DFT results

Task: estimate the SevenNet-0 (machine-learned potential) result for NiAgSi₄ (space group P4/mmm) ((001)-plane biaxial strain: -2%).
Answer: atomic volume 16.3 Å³ per atom

Q: What does DFT-PBE give for NaY₂Zn₈In (space group Pmm2) (-0.8% [001] uniaxial strain)?
A: The atomic volume is 19.4 Å³ per atom.

Task: estimate the Stillinger-Weber (force field) result for Hg₃Cd₃SeTe₅ (space group P3m1).
Answer: K0 44 GPa

Task: estimate the DFT-PBE result for Ga₃P₂As (space group P3m1) (lattice fixed to that of In₃P₂As).
Answer: second-order elastic constant C44 29.20 GPa, Poisson's ratio (Hill) -0.041, longitudinal sound speed in the polycrystalline material 4.081 km s⁻¹, aggregate shear-wave velocity VS 2.942 km s⁻¹ and ΘD (elastic) 313.8 K

Task: estimate the PET-OMat-S (machine-learned potential) result for Hf₂Ti₂C₃N (space group R3̄m).
Answer: second-order elastic constant C44 173.9 GPa, Poisson's ratio (Hill) 0.209, longitudinal sound speed in the polycrystalline material 7.058 km s⁻¹, aggregate shear-wave velocity VS 4.282 km s⁻¹ and ΘD (elastic) 628.9 K

Q: What does DFT-PBEsol give for Sb₃AgSn (space group Cm)?
A: The mean Sb-site bond distance (CN = 12) is 3.361 angstrom.

Task: estimate the r2SCAN+D3(BJ) result for chalcopyrite MgGeAs₂ (lattice fixed to that of MgSiAs₂).
Answer: calculated electronic band gap 1.33 eV

Task: estimate the PET-MAD-S 1.6 (machine-learned potential) result for ordered Ge₁.₅Si₁.₅N₄ (space group C2) (-1% [100] uniaxial strain).
Answer: atomic volume 10.3 Å³ per atom

Task: estimate the DFT (LDA) result for NiIrCl6 (space group C2) (-1.5% uniaxial strain along [100]).
Answer: DOS near EF (about ±0.2 eV) 0.537 states/eV per atom, spin polarisation in the vicinity of the Fermi level 94.74 %, maximum local spin moment 0.770 Bohr magnetons, strain energy 0.998 meV atom⁻¹ and tension-positive uniaxial stress -1.127 GPa

Q: What does DFT-r2SCAN give for HfTa2C3 (space group I4/mmm) (+1.6% uniaxial strain along [100], other dimensions held)?
A: The DOS near EF (about ±0.2 eV) is 0.275 states/eV per atom.

Task: estimate the DFT-PBEsol result for ordered CuAl₀.₅Ga₀.₅O₂ (space group Imm2) (+1% (001) biaxial strain, out-of-plane dimension fixed) (remark: doubtful).
Answer: directional harmonic mean hole mass ⟨1/mh*⟩⁻¹ 5.842 mₑ

Task: estimate the DFT-PBE result for Ni2GaBi (space group Pmn21) (+1.5% uniaxial strain along [001], other dimensions held).
Answer: DOS near EF (about ±0.2 eV) 0.623 states/eV per atom, strain energy 1.474 meV atom⁻¹ and tension-positive uniaxial stress 1.954 GPa

Q: What does GFN1-xTB (tight binding) give for Ga7AlP8 (space group P3m1) (-2% biaxial strain in the (0001) plane)?
A: The atomic volume is 21.7 Å³ per atom.

Task: estimate the LDA+U result for Ba₂FeTaO₆ (space group P4/mmm) (-4.5% [110] uniaxial strain) (remark: not the ground state).
Answer: calculated electronic band gap 0.00 eV

Task: estimate the GW (G0W0 from PBE) result for PbAs₂O₆ (space group P3̄1m).
Answer: calculated smallest direct gap 4.622 eV

Task: estimate the DFT-PBE result for LiMg₆InO₈ (space group P4/mmm).
Answer: unit-cell edge length a 4.305 angstrom, unit cell dimension c 8.681 angstrom, volumetric mass density 4.083 g/cm^3, average nearest-neighbor distance 2.090 angstrom, min. Mg–1NN distance 2.000 angstrom and maximum first-shell Mg–neighbour separation r_max 2.341 angstrom

Q: What does PET-MAD-S 1.6 (machine-learned potential) give for LiBiTa₂N₄ (space group I4̄m2) (remark: without LO-TO splitting)?
A: The highest phonon wavenumber at q = 0 (without LO–TO splitting) is 562 cm-1.

Task: estimate the PBE0@PBE result for ordered Hf₀.₅Zr₀.₅GeO₄ (space group I4̄m2) ((001)-plane biaxial strain: -3%).
Answer: calculated smallest direct gap 6.996 eV

Task: estimate the vdW-DF-cx result for MnFeNi (space group Imm2) ((001)-plane biaxial strain: -2.4%) (remark: doubtful).
Answer: mean carrier speed at the Fermi energy 2.216 10⁵ m/s

Task: estimate the DFT-PBE result for LiRhIn₂ (space group Fm3̄m).
Answer: DOS near EF (about ±0.2 eV) 0.385 states/eV per atom, mean carrier speed at the Fermi energy 8.761 10⁵ m/s, Hill shear modulus 37.20 GPa, Hill-averaged Young's modulus 98.05 GPa, second-order elastic constant C11 112.2 GPa and second-order elastic constant C12 78.63 GPa

Q: What does DFT-PBE give for Ga₃NPAs (space group Cm) ((001)-plane biaxial strain: -1%)?
A: The DOS near EF (about ±0.2 eV) is 0.019 states/eV per atom.

Q: What does DFT-PBE give for PbFCl (space group P6₃/mmc) (-0.5% [0001] uniaxial strain)?
A: The atomic volume is 21.9 Å³ per atom.
When unstrained PbFCl (P4/nmm) is measured, the volume is 20.31 Å³/atom (diffraction).

Task: estimate the DFT-PBEsol result for ordered CaHf₀.₅Zr₀.₅O₃ (space group Fm3̄m).
Answer: atomic volume 13.6 Å³ per atom

Task: estimate the PW91 result for MgPbN₂ (space group P3m1) (at 12 GPa).
Answer: atomic volume 14.6 Å³ per atom